Compound; Symmetry; Case; Functional; Result; experiment
ScRhNiLi intermetallic; F4̄3m, cubic; -; r2SCAN; volume 14.0 Å³ per atom; -
Ba₂Ni₂In intermetallic; R3̄m, rhombohedral; -; HSEsol; volume 32.6 Å³ per atom; -
SrCaAuP (strontium calcium gold phosphide); F4̄3m, cubic; -; LDA; energy of formation -0.94 eV per atom; -
aluminum oxide; Cmc2₁, orthorhombic; +3% biaxial (001) strain at constant perpendicular cell length; HSE06+BSE; "binding energy of the lowest direct exciton 0.918 eV; energy of the lowest bright exciton 4.721 eV; refractive index at 589 nm with excitons 1.652"; "unstrained Al2O3 (R-3c): exciton binding = 0.13 eV (from a model of the critical points, by vacuum ultraviolet spectroscopy); unstrained Al2O3 (corundum, R-3c): refractive index = 1.76 (average value)"